Calculated properties

* GdCrO3 (gadolinium orthochromite) (space group Pnma, No. 62): r2SCAN (remark: the magnetic order is undecided) net spin moment 0.00 μB per atom
* PaPt2Al (space group Fm-3m): r2SCAN net spin moment 0.00 μB per atom
* ZnBeO2 (space group Pna21): r2SCANh calculated electronic band gap 4.52 eV
* Hf2Te3S3 (space group Pm): r2SCAN+rVV10 K0 33 GPa
* 211 MAX phase AlCZr2(20-21) slab: r2SCAN surface energy σ 1.83 J m-2
* MgPd8(411) slab (space group I4/mmm, No. 139): r2SCAN work function Φ 4.84 eV
* Al2FeSc6 (space group Fm-3m, No. 225): r2SCAN K0 65 GPa
* CuGaSSe (space group Cc, No. 9): HSE06 calculated electronic band gap 1.73 eV; vs expt.: CuGaSSe (I-42d): band gap = 2.08 eV (experimental value quoted from Samanta)
* double perovskite Gd2O6TiZn: r2SCAN (remark: without LO-TO splitting) ω_max(Γ) 689 1/cm
* LiNiCu3 (space group Cmcm): r2SCAN, from the optical spectrum intraband plasma frequency 5.40 eV
* Ca5Cu2N4 (space group P4/ncc, No. 130): r2SCAN+rVV10 K0 74 GPa
* VO (space group Pmmn): r2SCAN+U net spin moment 0.00 μB per atom
* Ag2SiTe4Zn (space group I-4, No. 82): Boltzmann equation in r2SCAN r2SCAN BTE coherent share of κ_lat at room temperature 6.85 %, lattice thermal conductivity anisotropy ratio κ_max/κ_min at room temperature (BTE, r2SCAN) 1.06, lowest directional κL at room temperature (r2SCAN, phonon BTE) 1.21 W/mK, average frequency-normalised phonon broadening at room temperature at the r2SCAN level 3.8 %, directionally averaged lattice thermal conductivity κL at room temperature from the r2SCAN phonon BTE 1.26 W/mK
* Nb3Cr3N (space group Fd-3m): PBEsol D_calc 8.14 g/cm^3, ΔE vs. competing phases 15 meV/atom, D(EF) 1.11 per eV per atom
* CdMg2Se4Zn (space group I-42m, No. 121): r2SCANh formation energy per atom -1.18 eV/atom
* HfSiTe (hafnium silicon telluride) (space group P4/nmm, No. 129): r2SCAN second-highest principal plasma energy divided by the highest 1, solar-weighted absorptance of a planar surface 55 %, visible light transmission (VLT) at 10 nm film thickness 35 %, plasmonic FOM (−Re ε/Im ε) at 633 nm 0.00, reflectance (633 nm) 37 %, difference in reflectivity between polarization directions at a wavelength of 633 nm 1 points
* Pd2Se3(001) slab (space group Pmmn, No. 59): r2SCAN ionisation energy 4.96 eV
* baryte (barium sulphate): r2SCAN shear modulus 20 GPa, Young's modulus of elasticity 54 GPa; vs expt.: shear modulus = 22.8 GPa (barite), Young's modulus = 57.8 GPa (barite, polycrystal, natural massive barite)
* AgAs2Ga3Se2 (space group P-4m2, No. 115): r2SCAN+rVV10 κ_lat along the a axis at room temperature from the phonon Boltzmann equation in r2SCAN 3.01 W/mK, b-axis lattice thermal conductivity at room temperature from the Boltzmann transport equation with r2SCAN 3.01 W/mK, phonon thermal conductivity along the c axis at room temperature from r2SCAN Boltzmann transport calculations 0.85 W/mK, κ-weighted median phonon MFP (r2SCAN, BTE, 300 K) 11.9 nm, average lattice thermal conductivity κL at room temperature without isotope scattering (Boltzmann transport equation, r2SCAN) 2.31 W/mK, four-phonon (4ph) share of scattering among the phonons responsible for heat transport at room temperature from the Peierls–Boltzmann equation in r2SCAN 21.9 %
* CaGeSe2 (space group P4/mmm, No. 123): r2SCAN+rVV10 formation energy per atom -1.22 eV/atom
* CuGaHf (space group P6_3/mmc, No. 194): r2SCAN K0 141 GPa
* CNTi2 (space group R-3m, No. 166): r2SCAN lowest principal value of ρe-ph at room temperature from the r2SCAN functional 12.73 μΩ cm
* C2Nb3(103) slab (space group Fddd, No. 70): r2SCAN surface energy σ 2.18 J m-2
* AcHgTl (space group P63mc): r2SCAN+rVV10 mean atomic volume 30.0 Å3/atom
* AuInSe2 (space group Cc, No. 9): r2SCAN D_calc 6.99 g/cm^3, ΔE vs. competing phases 25 meV/atom, cohesive energy 3.17 eV/atom
* F6O4PbZr3 (space group Fm-3m, No. 225): HSE06 calculated direct gap Eg^dir 4.88 eV, calculated fundamental gap including spin–orbit effects 3.83 eV
* BaFSbZn (space group P4/nmm, No. 129): r2SCAN+rVV10, quasi-harmonic to first order linear thermal expansivity α averaged from 300 K to 1000 K using the r2SCAN meta-GGA 16.3 ppm/°C, r2SCAN thermal pressure coefficient at room temperature 2.22 MPa/K, Grüneisen γ (300 K, r²SCAN) 1.33, average linear CTE at room temperature (r2SCAN) 15.8 ppm/°C
* FeGaTa4 (space group P3m1, No. 156): r2SCAN, for the best-conducting or the mean polarisation (remark: above a zero of ε1 at 0.12 eV that is too damped to count) lowest plasmon energy (best-conducting or mean polarization) 20.50 eV
* HgRb2SnTe4 (space group I-42m, No. 121): r2SCAN D_calc 5.55 g/cm^3, ΔE vs. competing phases -21 meV/atom, cohesive energy 2.50 eV/atom
* MgRhBi (space group F-43m): r2SCAN+rVV10, with independent particles 193 nm k value of the film 2.06, film n at 193 nm 2.13, thickness for OD 3 at 193 nm 51 nm
* In2O3 (space group Pbcn): r2SCAN D_calc 7.47 g/cm^3, ΔE vs. competing phases 39 meV/atom, cohesive energy 4.48 eV/atom; vs expt.: In2O3 (Ia-3): density = 7.12 g/cm³ (bulk), cohesive energy = 4.49 eV per atom
* AgAl2CuSe2Te2 (space group C2, No. 5): r2SCAN+rVV10 mean atomic volume 25.6 Å3/atom